Calculated properties

| compound | symmetry | case | functional | remark | result | experiment |
|---|---|---|---|---|---|---|
| ordered Cd0.75Zn0.25O | P-6m2, #187 | - | PBE | - | average volume per atom 15.2 Å3/atom | - |
| CsNaSe | F-43m, #216 | - | r²SCAN | doubtful | harmonic mean of the directional hole effective masses 2.362 m0 | - |
| L12 AlPt3 | - | +1.6% equibiaxial strain in (001) | AM05 | - | D(E) averaged from about 0.2 eV below to about 0.2 eV above E_F 0.703 states/eV per atom; average v_F 3.750 10⁵ m/s | - |
| ordered In0.5Ga0.5Sb | P3m1, #156 | +1% equibiaxial strain in (0001) | PBEsol | - | lattice parameter along the a axis 4.487 angstrom; c lattice constant 7.303 angstrom; ρ_calc 5.583 g/cm^3; average nearest-neighbor distance 2.704 angstrom; minimum first-shell distance around In 2.782 angstrom; first-shell In bond distance (max.) 2.817 angstrom | - |
| ordered Ge0.5SiSn0.5C | P3m1, #156 | +3.6% equibiaxial strain in (0001) | PBEsol | - | D(E) averaged from about 0.2 eV below to about 0.2 eV above E_F 0.112 states/eV per atom; elastic strain energy 29.04 meV per atom; average in-plane stress (σ_xx + σ_yy)/2 (tensile > 0) 7.929 GPa | - |
| Si4TaTi2Zr | Pmmm, #47 | - | PET-OMAD-S (machine-learned potential) | - | lowest optical phonon frequency at Γ (imaginary shown as negative) -61.33 cm⁻¹ | - |
| Al2BGaN4 | P3m1, #156 | - | PET-OMAD-S (machine-learned potential) | without LO-TO splitting | highest Γ-point phonon frequency 1089 cm⁻¹ | - |
| MnO4PtRb3 | Cmcm, #63 | - | r²SCAN | - | net magnetic moment μ 0.00 μ_B/atom | - |
| ordered Ta0.5Nb0.5N | P-6m2, #187 | -1% uniaxial deformation along [0001] | optB88-vdW | doubtful | D(E) averaged from about 0.2 eV below to about 0.2 eV above E_F 0.072 states/eV per atom | - |
| CaMg2Sb2 | P-3m1, #164 | [1-100] axis strained by +2.4%, remaining dimensions unchanged | PBE0@PBE | - | theoretical band gap 1.89 eV | - |
| B5InN6 | P-62m, #189 | - | rev-vdW-DF2 | - | average volume per atom 10.3 Å3/atom | - |
| Hf2SSe2Te | - | sheet, -1.6% biaxial strain in its plane | PBEsol | doubtful | electron work function 4.92 eV | - |
| Cs2Cu2Se4Ti | P4_2/mcm, #132 | ε_biax = -3% in the (001) plane, all other strains zero | PBEsol | - | theoretical band gap 1.18 eV | - |
| MnCu2Al Heusler alloy | Fm-3m | - | LDA | - | D(E) averaged from about 0.2 eV below to about 0.2 eV above E_F 0.385 states/eV per atom; average v_F 6.579 10⁵ m/s; spin polarisation near the Fermi level -9.04 %; largest on-site spin moment 3.011 μB | ordered moment 4 μB (Heusler, for Mn) |
| fluorite-type CoSi2 | Fm-3m | - | WC | - | D(E) averaged from about 0.2 eV below to about 0.2 eV above E_F 0.341 states/eV per atom; average v_F 7.563 10⁵ m/s | - |
| ordered Cd0.5Zn0.5S | P3m1, #156 | - | PBEsol | - | harmonic mean of the directional hole effective masses 0.405 m0 | - |
| Fe2Pb | P6_3/mmc, #194 | - | BLYP | - | net magnetic moment μ 1.49 μ_B/atom | - |
| galena (PbS) | Fm-3m, #225 | [001] axis strained by +2.4%, remaining dimensions unchanged | rev-vdW-DF2 | - | electron effective mass 0.15 m0 | unstrained PbS (halite, Fm-3m): electron mass 0.16 m_e (density-of-states) |
| Cu7Ir | P4/mmm, #123 | - | PBE | - | D(E) averaged from about 0.2 eV below to about 0.2 eV above E_F 0.442 states/eV per atom | - |
| BaO6PbTi2 | Pmm2, #25 | [001] axis strained by +2%, remaining dimensions unchanged | PBEsol | - | average nearest-neighbor distance 2.032 angstrom; minimum first-shell distance around Pb 2.495 angstrom; first-shell Pb bond distance (max.) 2.818 angstrom | - |
| H3KNb | Pm-3m, #221 | ε_biax = +2% in the (111) plane, all other strains zero | PET-OMAD-S (machine-learned potential) | - | elastic strain energy 3.876 meV per atom; average in-plane stress (σ_xx + σ_yy)/2 (tensile > 0) 2.470 GPa | - |
| MoO9Re2 | P4/mmm, #123 | -1% equibiaxial strain in (100) | MACE-MPA-0 (machine-learned potential) | - | elastic strain energy 5.151 meV per atom; average in-plane stress (σ_xx + σ_yy)/2 (tensile > 0) -6.142 GPa | - |
| Cu3PTe4 | I-42m, #121 | - | MACE-MPA-0 (machine-learned potential) | - | formation enthalpy -0.04 eV per atom | - |
| defect chalcopyrite CdGa2Te4 | I-4 | +1.5% uniaxial strain along [001] | PBE | - | average volume per atom 33.6 Å3/atom | unstrained CdGa2Te4 (I-4): volume 31.32 Å³/atom (diffraction) |